DFT results

cubic ZnO (Pa3̄, no. 205) by DFT-r2SCAN → energy of formation -1.48 eV/atom; vs measured: ZnO (wurtzite, P63mc): formation enthalpy = -350 kJ/mol (300 K)
orthorhombic TmB₁₂C₂ (Immm, no. 71) by DFT-r2SCAN → energy of formation -0.16 eV/atom
cubic Ti₇Ge (Fm3̄m, no. 225) by DFT-r2SCAN → energy of formation -0.13 eV/atom
Pa2CrSi2 (Amm2) by DFT-r2SCAN → energy of formation -0.43 eV/atom
cubic RbSrBi₆ (Fm3̄m, no. 225) by r²SCAN+rVV10 → energy of formation -0.30 eV/atom
La2ZrO5 (Pmmn) by DFT-r2SCAN → energy of formation -3.65 eV/atom
monoclinic Hf₃Pd₄P₄ (Pm, no. 6) by DFT-r2SCAN → energy of formation -1.00 eV/atom
monoclinic Ba₂Sb₂Te₅ (P2₁/c, no. 14), spin-paired calculation by HSEsol → energy of formation -0.96 eV/atom
rhombohedral HfNbCu₂ (R3m, no. 160) by DFT-r2SCAN → energy of formation -0.07 eV/atom
monoclinic LaNb₂O₆ (C2/m, no. 12) by DFT-r2SCAN → energy of formation -3.14 eV/atom
ZrRuP2 (Cm) by r²SCAN+rVV10 → energy of formation -0.88 eV/atom
orthorhombic SiTeS (I2₁2₁2₁, no. 24) by r²SCAN+rVV10 → energy of formation -0.37 eV/atom
tetragonal Ti₅NiN (P4/mmm, no. 123) by DFT-r2SCAN → energy of formation -0.69 eV/atom
cubic LaTiAs₂ (Fd3̄m, no. 227) by r²SCAN+rVV10 → energy of formation -1.34 eV/atom
tetragonal Li₁₃Mn₄(PO₄)₃P₄ (I4̄2m, no. 121) by DFT-HSE06 → energy of formation -1.89 eV/atom
tetragonal NiWO₄ (I4₁md, no. 109) by r²SCAN+U → energy of formation -1.88 eV/atom; vs measured: NiWO4 (P2/c): formation enthalpy = -1127 kJ/mol